compound	space group	case	functional	remark	result	expt.
L12 Pd₃Ti	-	-	PBE	-	mean Fermi velocity 2.399 10⁵ m/s	-
PdSe	P6₃/mmc, no. 194	uniaxial [0001] strain of +2%, laterally clamped	PBEsol	-	mean Fermi velocity 4.268 10⁵ m/s; energy relative to the unstrained cell 3.883 meV/atom; uniaxial stress, positive in tension 3.248 GPa	-
hexagonal close-packed Ni	-	-	PW91	doubtful	mean Fermi velocity 1.932 10⁵ m/s	-
L12 Ni₃Si	-	-	PBE	-	mean Fermi velocity 1.633 10⁵ m/s; shear modulus (Hill average) 105.3 GPa; Young's modulus (Hill average) 271.4 GPa; elastic constant C11 314.8 GPa; elastic constant C12 162.4 GPa; elastic constant C44 130.9 GPa	Young's modulus = 139.3 GPa
IrAl3	Pm-3m	-	PBEsol	doubtful	mean Fermi velocity 9.360 10⁵ m/s	-
PtZn	P6₃/mmc, no. 194	-	PBEsol	doubtful	mean Fermi velocity 5.234 10⁵ m/s	-
AgAlTe2	P-3m1	+3% biaxial strain in the (0001) plane	PW91	-	mean Fermi velocity 3.742 10⁵ m/s; energy relative to the unstrained cell 10.52 meV/atom; mean in-plane stress, positive in tension 2.077 GPa	-
MnTe	P6₃/mmc, no. 194	shear strain of +4.5% between the [112̄0] and [0001] directions	PBE	-	mean Fermi velocity 3.379 10⁵ m/s; largest spin moment on one atom 4.216 μB	unstrained MnTe (P63/mmc): ordered moment = 4.62 μB (single crystal, for Mn, 2 K, single-crystal neutron diffraction)
AlCoMo₂	F4̄3m, no. 216	in the unit cell of Cr₂CoAl	PBE	-	mean Fermi velocity 3.162 10⁵ m/s; largest spin moment on one atom 0.000 μB	-
BiCaTl	F4̄3m, no. 216	-	PBEsol	-	mean Fermi velocity 6.079 10⁵ m/s	-
ordered In₀.₅Ga₀.₅As	R3̄m, no. 166	in the unit cell of InGaSb₂	RPBE	doubtful	mean Fermi velocity 6.396 10⁵ m/s	-
CdSe	Fm3̄m, no. 225	-	PBE	-	mean Fermi velocity 4.123 10⁵ m/s	-
AsAuClTl	P3m1, no. 156	pressurized to 3 GPa	rev-vdW-DF2	doubtful	mean Fermi velocity 3.004 10⁵ m/s	-
fcc Pt	-	-	PBEsol	-	mean Fermi velocity 4.329 10⁵ m/s; shear modulus (Hill average) 65.43 GPa; Young's modulus (Hill average) 182.6 GPa; Poisson's ratio (Hill average) 0.395; longitudinal speed of sound in a polycrystal 4.180 km/s; transverse speed of sound in a polycrystal 1.742 km/s	shear modulus = 64 GPa (approximate, depends on sample preparation), Young's modulus = 173 GPa (fcc, 293 K), Poisson's ratio = 0.38 (fcc, commercial purity), longitudinal speed of sound = 4080 m/s, or 4.08 km/s (fcc, 293 K), transverse speed of sound = 1.67 km/s (298 K)
CrB-type YGe	Cmcm	-	PBEsol	doubtful	mean Fermi velocity 4.656 10⁵ m/s	-
Cd₃In	Immm, no. 71	uniaxially strained by +1.6% along [100]	r2SCAN	doubtful	mean Fermi velocity 12.84 10⁵ m/s	-